DFT results

- tetragonal CsLiAu2Cl6 in I-4m2: DFT (r2SCAN) average volume per atom 29.1 Å³/atom
- rhombohedral ordered Hf0.2Zr0.8O2 in R-3m: MACE-MPA-0 (machine-learned potential) average volume per atom 11.3 Å³/atom
- orthorhombic HfZrN in Cmmm: DFT (r2SCAN) average volume per atom 15.8 Å³/atom
- rhombohedral ordered In0.5Ga1.5O3 in R3, +1.5% [0001] uniaxial strain: GFN1-xTB (tight binding) average volume per atom 11.2 Å³/atom
- cubic rubidium hexaiodopalladate (Rb2PdI6) in Fm-3m: PET-OMat-S (machine-learned potential) average volume per atom 41.7 Å³/atom; vs experiment: volume = 38.87 Å³/atom (diffraction)
- monoclinic ScIn2GaN4 in Cm: DFT (LDA) average volume per atom 13.8 Å³/atom
- cubic lead chloride (PbCl2) in Fm-3m, +1.5% [110] uniaxial strain: MACE-MPA-0 (machine-learned potential) average volume per atom 29.4 Å³/atom; vs experiment: unstrained PbCl2 (Pnma): volume = 25.91 Å³/atom (diffraction)
- orthorhombic Cu2SeBr2 in Pmmm, at 4 GPa: rev-vdW-DF2 (remark: doubtful: it relaxed to a cell whose proportions differ from the given one's by over 8%) average volume per atom 22.2 Å³/atom
- trigonal NbAsI in P3m1: DFT (LDA) average volume per atom 23.0 Å³/atom
- hexagonal ordered ZrS1.5Se0.5 in P-6m2: PBE+D3(BJ) average volume per atom 22.3 Å³/atom
- monoclinic Ta2S5 in C2/m: DFT-PBEsol average volume per atom 25.0 Å³/atom
- monoclinic YIn5N6 in P2/m: DFT-PBEsol average volume per atom 12.8 Å³/atom
- orthorhombic Cd3SSe2 in Immm: PET-OMat-S (machine-learned potential) average volume per atom 22.8 Å³/atom
- PbCdTe2 in P3m1: DFT (LDA) average volume per atom 37.6 Å³/atom
- tetragonal MgTaNbO6 in P-421m: SevenNet-l3i5+D3(BJ) (machine-learned potential) average volume per atom 11.6 Å³/atom
- monoclinic iron(III) niobate in P2/c: DFT-PBEsol (remark: not the ground state) average volume per atom 10.8 Å³/atom; vs experiment: volume = 10.82 Å³/atom (diffraction)
- orthorhombic lead zirconate (PbZrO3) in Amm2, (010) biaxial strain, ε = -0.5%: PET-OMat-S (machine-learned potential) average volume per atom 14.9 Å³/atom; vs experiment: unstrained PbZrO3 (Amm2): volume = 14.36 Å³/atom (diffraction)
- rhombohedral antimony in R-3m, at 4.5 GPa: DFT-PBEsol average volume per atom 27.5 Å³/atom; vs experiment: Sb (R-3m) at ambient pressure: volume = 29.96 Å³/atom (4 K, diffraction)
- monoclinic tungsten dioxide (WO2) in P21/c: DFT (LDA) average volume per atom 9.7 Å³/atom; vs experiment: volume = 11.09 Å³/atom (diffraction)
- wurtzite zinc selenide, -0.5% [0001] uniaxial strain: Stillinger-Weber (force field) average volume per atom 22.7 Å³/atom; vs experiment: unstrained ZnSe (P63mc): volume = 22.39 Å³/atom (diffraction)
- SiC in I-4m2, +1% biaxial strain in the (001) plane: PBE+D3(BJ)-ATM average volume per atom 10.6 Å³/atom; vs experiment: unstrained SiC (R3m): volume = 10.33 Å³/atom (diffraction)
- Sn2GeSi in I212121: DFT-PBEsol average volume per atom 27.5 Å³/atom
- orthorhombic YScAlN3 in Imm2, at 8 GPa: DFT-PBEsol average volume per atom 11.0 Å³/atom
- monoclinic InSc3O6 in Pm, at 4 GPa: PET-OMAD-S+D3(BJ) (machine-learned potential) average volume per atom 11.9 Å³/atom